Computed values

[PBEsol+SOC] Co4GeHfZn2 (space group P4/mmm, no. 123): DOS near EF (about ±0.2 eV) = 0.416 states/eV per atom
[r2SCAN] Hg2Mg3SeTe4 (space group R3m, no. 160), -1% (0001) biaxial strain: calculated band gap = 0.79 eV
[PBEsol] AlBaInPo4 (space group P4222, no. 93): ΔHf = -0.58 eV per atom
[LDA] Ba2Pd3SiZn4 (space group C222, no. 21) (remark: doubtful: it includes the strain energy of another functional's geometry): ΔHf = -0.39 eV per atom
[PBEsol] ordered Ge2.5Si0.5C2 (space group Cm, no. 8): calculated band gap = 0.00 eV
[HSE06] AsIn3Te4Zn (space group P1, no. 1), P1 configuration, 39% heteroatomic pairs: mass density = 5.558 g/cm³, mean NN distance = 2.658 angstrom, unit cell dimension a = 7.585 angstrom, b-axis lattice constant = 7.590 angstrom, lattice parameter c = 11.59 angstrom
[r2SCAN+D3(BJ)] C4H9NO4Se (space group Pc, no. 7), under an applied pressure of 4.5 GPa: longest Se bond length in the first coordination shell = 1.924 angstrom, ΔV/V0 = -15.69 %
[PET-MAD-S 1.6 (machine-learned potential)] PbZrO3 (PZO) (space group I4/m, no. 87), under an applied pressure of 5 GPa: atomic volume = 15.4 Å3/atom; vs lab value: PbZrO3 (Pbam) at ambient pressure: volume = 14.27 Å³/atom (100 K, diffraction)
[r2SCAN] Ge2Pd3RuSi2 (space group P4mm, no. 99): magnetization M = 0.07 Bohr magnetons per atom
[TPSSh] B2Ga2P3Sb (space group R3m, no. 160), +3% (0001) biaxial strain: calculated Eg (direct) = 0.900 eV
[SOGGA] SSe5Si5 (space group Cm, no. 8): DOS near EF (about ±0.4 eV) = 0.318 states/eV per atom
[MS0] AgAlO2 (silver aluminum oxide) (space group P63/mmc, no. 194), +2.4% (11-20) biaxial strain: onset of the high-absorption region (α ≥ 10/μm) = 3.034 eV, reflectance R at λ = 589 nm = 20.12 %, refractive index at 589 nm = 2.627, imaginary part of the refractive index at 589 nm = 0.000, refractive index at 193 nm = 0.845, imaginary part of the refractive index at 193 nm = 0.845
[PET-OMat-S (machine-learned potential)] Al6CuSb2 (space group P-62m, no. 189): stiffness matrix element C11 = 54.32 GPa, stiffness matrix element C12 = 84.08 GPa, stiffness matrix element C13 = 39.12 GPa, stiffness matrix element C33 = 84.13 GPa, stiffness matrix element C44 = 6.98 GPa
[sX-LDA] Cd4SSeTe2 (space group Cm, no. 8): me* = 0.10 m_0
[PET-OMat-S (machine-learned potential)] ilmenite-type zinc metatitanate (space group R-3, no. 148), +1% axial strain in the [0001] direction: atomic volume = 10.8 Å3/atom
[mBEEF] AuIn3Nd (space group I4mm, no. 107), constrained to the NdCuIn3 lattice: DOS near EF (about ±0.2 eV) = 1.462 states/eV per atom, spin polarization near EF = 77.68 %, highest spin magnetic moment among all atomic sites = 3.090 μ_B